Calculated properties

BaAg2Sn2 in I4/mmm (-1.5% biaxial strain in the (100) plane) was studied in PBEsol, where its lattice constant c equals 11.20 Å, its density equals 7.691 g/cm³, its mean distance to the nearest neighbour equals 2.924 Å, its shortest distance from Sn to its first shell of neighbours equals 2.745 Å, its longest distance from Sn to its first shell of neighbours equals 2.828 Å and its strain normal to the (100) plane equals 1.051 %. When unstrained BaAg2Sn2 (I4/mmm) is measured, a = 4.81, c = 11.35 Å (single crystal, single-crystal X-ray diffraction). When unstrained BaAg2Sn2 (ThCr2Si2 type, I4/mmm) is measured, the density is 7.47 g/cm³ (X-ray density, X-ray diffraction).

Within PBEsol, HfS in I41md is found to have a lowest optical phonon at the zone centre (negative if imaginary) of 127.3 cm⁻¹.

Within HSE06, GeCu2O4 in Fddd is found to have a volume of 10.9 Å³/atom.

Within PBEsol, Sc2ZrIn in Pmmm is found to have a volume of 22.1 Å³/atom.

Within r2SCAN, IrGe2 in Fm-3m is found to have a formation energy of -0.21 eV/atom.

Within PBEsol, PtCu2Sn2 in P-6m2 is found to have a bulk modulus of 119 GPa.

Within SOGGA, KAgZn3S2O2 in Cm is found to have a calculated band gap of 0.74 eV.

Within PBEsol+DMFT, β-TiBr3 in P63/mcm is found to have a largest lasting moment of a d shell in the paramagnet of 0.514 μB, a largest instantaneous moment of a d shell of 1.445 μB and a mass enhancement of the quasiparticles of 1.531.